DFT results

Formula; Space group; System; measured; Functional; Result
LaGe2; I41/amd; on the lattice of LaSi2; -; DFT (LDA); D(E) averaged from about 0.2 eV below to about 0.2 eV above E_F 0.415 states/eV per atom
rhombohedral AgScSe2; R3m, no. 160; -; -; DFT (r2SCAN); formation energy from the elements -1.28 eV atom⁻¹
orthorhombic FeS2; -; at a pressure of 2 GPa; "FeS2 (marcasite, Pnnm): a = 4.447, b = 5.429, c = 3.385 Å (single crystal, 160 K, Pnnm setting, single-crystal X-ray diffraction, on the paper's own axes); FeS2 (orthorhombic, Pnnm) at ambient pressure: density = 4.87 g/cm³"; DFT (r2SCAN); "unit-cell parameter a 4.410 Å; b-axis length 5.380 Å; unit-cell edge length c 3.365 Å; volumetric mass density 4.990 g cm⁻³; mean nearest-neighbour (NN) spacing 2.204 Å; minimum first-shell distance around S 2.197 Å"
ScCuO2; C2/m; -; ScCuO2 (phase not stated): optical gap = 3.3 eV; rSCAN; computed bandgap 2.71 eV
tetragonal Co3TaTi4; P4/mmm, no. 123; -; -; DFT (PBEsol); "D(E) averaged from about 0.2 eV below to about 0.2 eV above E_F 1.015 states/eV per atom; Voigt–Reuss–Hill shear modulus 56.84 GPa; E_VRH 154.7 GPa; elastic stiffness constant C11 262.2 GPa; elastic stiffness constant C12 153.1 GPa; elastic stiffness constant C13 151.1 GPa"
monoclinic CoPt3; C2/m, no. 12; biaxially strained by +3.6% in the (001) plane, cell otherwise fixed; -; PBEsol+DMFT; "maximum long-time d-shell magnetic moment in the paramagnetic phase 1.884 μB; max. instantaneous d moment 2.016 μB"
tetragonal Cl4Cs2I2Te; I4/mmm, no. 139; at a pressure of 3 GPa; -; r²SCAN+rVV10; average volume per atom 31.5 Å³ per atom
Pb2GaNbO6; P4/mmm; -; -; DFT (PBEsol); formation energy from the elements -1.91 eV atom⁻¹